GGA-PBEsol run on ZrIrSb [F-43m] finished: elastic tensor component C44 = 77.74 GPa, Poisson's ratio (Voigt–Reuss–Hill average) = 0.304, aggregate compressional wave velocity VP = 4.941 km s⁻¹, aggregate shear-wave velocity VS = 2.624 km s⁻¹, Debye temperature (elastic) = 317.7 K [experimental value: longitudinal speed of sound 4.479 km/s (polycrystal, 97% dense, 295 K, ultrasonic measurement), transverse speed of sound 2.486 km/s (polycrystal, 97% dense, 295 K, ultrasonic measurement), Debye temperature 297 K (polycrystal, 97% dense, from elastic constants, from ultrasonic sound speeds)]
EAM (force field) run on Zr-Pd-Cu-Al compound Zr2PdCu3Al2 [P3m1] finished: elastic tensor component C44 = 27.79 GPa, Poisson's ratio (Voigt–Reuss–Hill average) = 0.440, aggregate compressional wave velocity VP = 4.253 km s⁻¹, aggregate shear-wave velocity VS = 1.395 km s⁻¹, Debye temperature (elastic) = 185.7 K
PET-OMat-S (machine-learned potential) run on CaZn3Ge (calcium zinc germanide) [P4mm] finished: elastic tensor component C44 = 35.90 GPa, Poisson's ratio (Voigt–Reuss–Hill average) = 0.243, aggregate compressional wave velocity VP = 4.449 km s⁻¹, aggregate shear-wave velocity VS = 2.592 km s⁻¹, Debye temperature (elastic) = 319.5 K
GGA-PBEsol run on Be2CdPbSe4 [I-4] finished: elastic tensor component C44 = 16.44 GPa
PET-OMat-S (machine-learned potential) run on Rb2K2CdP2 (rubidium potassium cadmium phosphide) [R-3m] finished: elastic tensor component C44 = 6.14 GPa, Poisson's ratio (Voigt–Reuss–Hill average) = 0.276, aggregate compressional wave velocity VP = 3.058 km s⁻¹, aggregate shear-wave velocity VS = 1.701 km s⁻¹, Debye temperature (elastic) = 166.1 K
PET-OMAD-S (machine-learned potential) run on Cd3Be3S5Se [P3m1] finished: elastic tensor component C44 = 21.18 GPa, Poisson's ratio (Voigt–Reuss–Hill average) = 0.327, aggregate compressional wave velocity VP = 4.919 km s⁻¹, aggregate shear-wave velocity VS = 2.494 km s⁻¹, Debye temperature (elastic) = 308.3 K
SevenNet-0 (machine-learned potential) run on MnFeO3 (manganese iron oxide) [R3] finished: elastic tensor component C44 = 43.13 GPa, Poisson's ratio (Voigt–Reuss–Hill average) = 0.328, aggregate compressional wave velocity VP = 5.959 km s⁻¹, aggregate shear-wave velocity VS = 3.017 km s⁻¹, Debye temperature (elastic) = 457.6 K
MACE-MPA-0+D3(BJ) (machine-learned potential) run on Ca2K2SbAs [P4mm] finished: elastic tensor component C44 = 7.58 GPa, Poisson's ratio (Voigt–Reuss–Hill average) = 0.299, aggregate compressional wave velocity VP = 3.865 km s⁻¹, aggregate shear-wave velocity VS = 2.068 km s⁻¹, Debye temperature (elastic) = 212.5 K